Calculated properties

With DFT-PBE, we obtain for KNbO3 (Pm-3m) (-2.25% biaxial strain in the (110) plane) a calculated E<sub>g</sub> of 1.51 eV.
With DFT-PBE, we obtain for Al3 Co3 Ti2 (P-4m2) (+1.5% biaxial strain in the (001) plane, other dimensions held) a mean NN distance of 2.649 Å, a shortest Ti nearest-neighbour distance of 2.646 Å and a maximum distance from Ti to its first-shell neighbors of 2.771 Å.
Calculations on alpha-SnSe (Pnma) with DFT (LDA) yield a VRH shear modulus G of 22.41 GPa, a Young's modulus E in the Hill approximation of 56.17 GPa and a ν<sub>VRH</sub> of 0.253. In experiments on SnSe (Pnma), the shear modulus is 9.7 GPa (ultrasonic pulse echo), the Young's modulus is 26.4 GPa (ultrasonic pulse echo) and the Poisson's ratio is 0.22 (α).
Calculations on rutile iron(II) fluoride with DFT-r2SCAN yield a volume of 12.0 Å³/atom. When it is measured, the volume is 12.17 Å³/atom (diffraction).
With r2SCAN0, we obtain for ordered GaP<sub>0.5</sub>Sb<sub>0.5</sub> (P-4m2) a calculated E<sub>g</sub> of 1.79 eV.
Calculations on Hf1 O8 Ti2 Zr1 (Pmmm) (+2% biaxial strain in the (001) plane, other dimensions held) with DFT-PBE yield an electron effective mass m* of 1.06 mₑ.
With MACE-MPA-0+D3(BJ) (machine-learned potential), we obtain for Bi1 P1 Sn1 Zn1 (I2<sub>1</sub>2<sub>1</sub>2<sub>1</sub>) (remark: doubtful: it relaxed to a cell whose proportions differ from the given one's by over 8%) an enthalpy of formation of 0.03 eV per atom.
With revPBE, we obtain for Mn1 Rh1 (Pm-3m) a density of states within about 0.2 eV of the Fermi energy of 0.828 states/eV per atom, a degree of spin polarisation around E<sub>F</sub> of 79.62 % and a largest single-site spin moment (m<sub>max</sub>) of 3.461 μ_B. When Mn1 Rh1 (tetragonal CuAu (L1_0) type, P4/mmm) is measured, the ordered moment is 2.3 μB (for Mn, 77 K, neutron diffraction).
With PBEsol+D3(BJ), we obtain for Sn2 Sr1 (P6/mmm) a volume of 29.8 Å³/atom.
Calculations on Al1 La1 Mn1 O5 (P3<sub>1</sub>) with PBE+U yield a length of lattice vector a of 7.266 Å and a lattice constant c of 7.325 Å.
Calculations on Fe3 K2 O4 (C2/c) with PBE+U yield a net magnetic moment μ of 0.00 μB per atom.
Calculations on B1 Fe1 Hf1 (P-62m) with MACE-MPA-0 (machine-learned potential) yield an enthalpy of formation of -0.62 eV per atom.
With DFT (LDA), we obtain for Ga1 Pd2 (P-62m) (remark: without LO-TO splitting) an ω<sub>max</sub>(Γ) of 241 cm-1.
With DFT-PBEsol, we obtain for Ga5AlN6 (Cm) (+0.8% biaxial strain in the (001) plane) a volume of 11.3 Å³/atom.
With PET-OMat-S (machine-learned potential), we obtain for Zr2Fe4SnC (P4/mmm) an enthalpy of formation of 0.39 eV per atom.
Calculations on Mg3 S2 Te1 (P3m1) with SevenNet-0 (machine-learned potential) yield a C<sub>44</sub> of 14.40 GPa, a ν<sub>VRH</sub> of 0.328, a longitudinal sound speed in the polycrystalline material of 4.848 km/s, a speed of sound (shear waves, polycrystal) of 2.452 km/s and a Debye temperature from elastic constants of 274.4 K.
Calculations on lithium niobate (Pna2<sub>1</sub>) (+2.4% biaxial strain in the (001) plane, other dimensions held) with DFT-PBEsol yield a total energy per atom referenced to zero strain of 8.755 meV atom⁻¹ and a mean in-plane stress (negative in compression) of 5.742 GPa.
With DFT-PBE, we obtain for SrCo4Zn2 (I4/mcm) a volume of 15.8 Å³/atom.
With DFT (LDA), we obtain for silica (C2) a volume of 17.0 Å³/atom. When SiO2 (P3221) is measured, the volume is 13.03 Å³/atom (diffraction).
Calculations on O6 Pb2 Sn1 Ti1 (Pmm2) (-1.5% biaxial strain in the (001) plane) with SevenNet-l3i5 (machine-learned potential) yield a volume of 14.5 Å³/atom.
Calculations on Ga7 Te10 (R32) (+1.2% uniaxial strain along [1-100]) with MACE-MPA-0 (machine-learned potential) yield a total energy per atom referenced to zero strain of 0.450 meV atom⁻¹ and a uniaxial stress (tension positive) of 0.356 GPa.
With DFT-PBEsol, we obtain for Au1 Pd1 Sb1 (P4/nmm) a volume of 20.6 Å³/atom.
With DFT-r2SCAN, we obtain for LiBiF6 (R-3) a volume of 13.0 Å³/atom. As measured, it has a volume of 13.55 Å³/atom (diffraction).
With DFT-r2SCAN, we obtain for cadmium telluride a volume of 35.0 Å³/atom. Experiment gives it a volume of 34.01 Å³/atom (diffraction).